compound & symmetry & system & functional & remark & highest phonon wavenumber at q = 0 (without LO–TO splitting) [cm-1] & observed \\
\hline
TiRhNiCu & Pmmm & - & HSEsol & without LO-TO splitting & 276 & - \\
Sc3InN4 & Pmmm & - & PBEsol & without LO-TO splitting & 595 & - \\
tetragonal Al$_4$Rh$_3$Ru & #123 & - & PET-OMAD-S (machine-learned potential) & without LO-TO splitting & 390 & - \\
cubic SbRh$_3$ & #221 & biaxial ε$_∥$ = -1.2%, (001) plane & r²SCAN & without LO-TO splitting & 239 & - \\
monoclinic PdPtSe$_4$ & #12 & - & rVV10 & without LO-TO splitting & 211 & - \\
Mg3Sc2Os & P4/mmm & - & MACE-MPA-0 (machine-learned potential) & without LO-TO splitting & 265 & - \\
tetragonal aluminum antimonide & #136 & - & r²SCAN & without LO-TO splitting & 330 & AlSb (F-43m): highest zone-centre phonon 319 cm⁻¹ (infrared reststrahlen reflectivity) \\
MgCd7SSe7 & P3m1 & -1.5% biaxial strain in the (0001) plane & PET-OMAD-S+D3(BJ) (machine-learned potential) & without LO-TO splitting & 317 & - \\
cubic SrKP & #216 & - & SevenNet-l3i5 (machine-learned potential) & without LO-TO splitting & 171 & - \\
orthorhombic GaInPSb & #25 & - & PBEsol & without LO-TO splitting & 307 & - \\
orthorhombic MgB$_2$C$_2$ & #58 & [010], [001] shear strain component = +3.6% & r²SCAN & without LO-TO splitting & 1165 & - \\
monoclinic BAl$_2$N$_3$ & #9 & (100) biaxial strain, ε$_∥$ = +2%, ε$_⊥$ = 0 & PBEsol & without LO-TO splitting & 824 & - \\